First-principles data

In₂AlPAs₂ (Imm2), +3% [010]/[001] shear strain | GGA-PBEsol | hole mass (harmonic mean over directions): 0.112 m_e | energy relative to the unstrained cell: 3.034 meV/atom | shear stress: 1.286 GPa
Ga₃AlPAs₃ (Amm2), +0.8% [010] uniaxial strain | DFT-LDA | hole mass (harmonic mean over directions): 0.142 m_e | energy relative to the unstrained cell: 0.538 meV/atom | uniaxial stress, positive in tension: 0.981 GPa
RuCo (Cmmm) | r²SCAN (remark: doubtful: it includes the strain energy of another functional's geometry) | formation energy: 0.30 eV per atom
AlGa₅N₆ (Cm) | MACE-MPA-0 (machine-learned potential) | bulk modulus: 158 GPa
InAlO3 (R32), +2.25% uniaxial strain along [0001] | HSE06@PBE | calculated band gap: 4.13 eV
Ge-I | r²SCAN | calculated band gap: 0.37 eV
rock-salt TaC (Fm-3m) | DFT-LDA (remark: without LO-TO splitting) | highest zone-center phonon frequency: 575 cm⁻¹
B2 PtHf | PW91 | calculated band gap: 0.00 eV
In₅GaAs₅Sb (P3m1) | GGA-PBEsol | formation energy: -0.15 eV per atom
PbHgS₂ (I4/mcm) | GGA-PBE | volume: 23.5 Å³ per atom
AuB₃As₃ (Pm) | GGA-PBE | mean distance from the As site to its 3 nearest neighbours: 2.166 Å
NbSiC2 (P3m1), -1% biaxial strain in the (0001) plane | PET-OMAD-S (machine-learned potential) | volume: 12.0 Å³ per atom
CaBe3O4 (P-62c) | r²SCAN | volume: 9.7 Å³ per atom
WMoO6 (P21/m), -1% biaxial strain in the (001) plane | rVV10 | lattice constant a: 3.835 Å | lattice constant b: 3.707 Å | lattice constant c: 14.43 Å | density: 6.083 g/cm³ | mean distance to the nearest neighbour: 1.789 Å | shortest distance from Mo to its first shell of neighbours: 1.690 Å
AuCuI₂ (P3m1) | PET-OMat-S (machine-learned potential) | elastic constant C44: 11.25 GPa
SrRuO₃ (I4/mcm), -0.5% biaxial strain parallel to (001) | MACE-MPA-0 (machine-learned potential) | energy relative to the unstrained cell: 0.334 meV/atom | mean in-plane stress, positive in tension: -0.863 GPa
TaTiSi₂ (Cmmm), -1% biaxial strain parallel to (001) | PET-OMat-S (machine-learned potential) (remark: without LO-TO splitting) | highest zone-center phonon frequency: 378 cm⁻¹
IrCo₄Ni₂ (Cm), +1.8% [100]/[010] shear strain | DFT-LDA | density of states within about 0.2 eV of the Fermi level: 1.372 states/eV per atom | spin polarisation near the Fermi level: -26.13 % | largest spin moment on one atom: 1.552 μB | energy relative to the unstrained cell: 1.128 meV/atom | shear stress: 1.893 GPa
Cd₄S₂SeTe (Pmm2), at 3 GPa | DFT-LDA | calculated band gap: 0.00 eV
wurtzite AlN, +3.6% biaxial strain parallel to (0001) | MEAM (force field) | energy relative to the unstrained cell: 24.22 meV/atom | mean in-plane stress, positive in tension: 9.248 GPa
Be4TeO7 (F-43m), -1.5% biaxial strain in the (111) plane | GGA-PBEsol | lattice constant a: 7.549 Å | density: 4.257 g/cm³ | mean distance to the nearest neighbour: 1.640 Å | shortest distance from Te to its first shell of neighbours: 1.920 Å | longest distance from Te to its first shell of neighbours: 1.921 Å | strain normal to the (111) plane: 0.789 % [experiment: unstrained Be4TeO7 (cubic, F-43m): a = 7.577 Å (neutron powder diffraction), density 4.2 g/cm³ (powder, measured density)]
ScGaO₃ (R3c) | MACE-MPA-0 (machine-learned potential) | shear modulus (Hill average): 75.17 GPa | Young's modulus (Hill average): 196.3 GPa | elastic constant C11: 303.6 GPa | elastic constant C12: 149.8 GPa | elastic constant C13: 99.75 GPa | elastic constant C33: 237.5 GPa
calcite-type SrCO3 (R-3c), -3% uniaxial strain along [1-100] | SevenNet-l3i5+D3(BJ) (machine-learned potential) | energy relative to the unstrained cell: 2.351 meV/atom | uniaxial stress, positive in tension: -1.665 GPa
InAuS3 (C2/c), +1.2% biaxial strain in the (100) plane | HSE06@PBE | calculated band gap: 1.29 eV
LaCuCr₃O₈ (P3m1) | PBE+U | largest spin moment on one atom: 2.630 μB
Ni6GeSi2 (P-62m) | LAK (remark: doubtful: it includes the strain energy of another functional's geometry) | formation energy: -0.31 eV per atom
FeB-type HfSi (Pnma) | rev-vdW-DF2 | volume: 17.0 Å³ per atom [experiment: volume 16.97 Å³/atom (diffraction)]
WSeS, atomically thin sheet | GGA-PBEsol (remark: doubtful) | electron affinity: 3.29 eV
TaP (P-6m2) | GGA-PBE | density of states within about 0.2 eV of the Fermi level: 0.149 states/eV per atom | mean Fermi velocity: 3.960 10⁵ m/s
Ba2ZrSnO6 (P4/mmm) | GGA-PBEsol | mean electron effective mass: 0.31 electron masses
BiSe2 (P63/mmc) | PBE+D3(BJ) | volume: 26.8 Å³ per atom
Na₂CoPbO₄ (C2/m) | GGA-PBEsol | largest spin moment on one atom: 2.588 μB